formula & space group & measured & method & average volume per atom [A^3/atom] \\
\hline
rhombohedral Zr2RhB5 & R-3m, rhombohedral & - & DFT (r2SCAN) & 10 \\
triclinic Ni37Os2O40 & P-1, triclinic & - & r2SCAN+U & 9 \\
Mn4TiN5 & I4/mmm & - & DFT (r2SCAN) & 9 \\
monoclinic RbSc3Te5 & C2/m, monoclinic & - & r2SCAN+rVV10 & 32 \\
cubic LaCu3Rh4O12 & Im-3, cubic & - & DFT (r2SCAN) & 10 \\
orthorhombic KNb2O5 & Cmmm, orthorhombic & - & DFT (r2SCAN) & 12 \\
hexagonal Cs3LaThSnS6 & P6_322, hexagonal & - & r2SCAN+rVV10 & 31 \\
tetragonal RbTi4GeO2Te2 & P4/mmm, tetragonal & - & DFT (r2SCAN) & 20 \\
2H delafossite AgAlO2 & - & volume 11.09 Å³/atom (diffraction) & DFT (PBEsol) & 11 \\
orthorhombic Ba3ZnO & Cmcm, orthorhombic & - & DFT (r2SCAN) & 33 \\
ZrTe3 & P21/m & volume 28.95 Å³/atom (293 K, diffraction) & r2SCAN+D4 & 30 \\
orthorhombic Hf2TaC3 & Immm, orthorhombic & - & DFT (r2SCAN) & 12 \\
PaBO4 & I41/amd & - & hybrid DFT (HSE06) & 11 \\
CsIr2Si2 & I4/mmm & - & DFT (r2SCAN) & 24 \\
monoclinic SnNbO3F & P2_1/c, monoclinic & - & r2SCAN+rVV10 & 14 \\
NiMnGe2O6 & R-3 & - & r2SCAN+U & 10 \\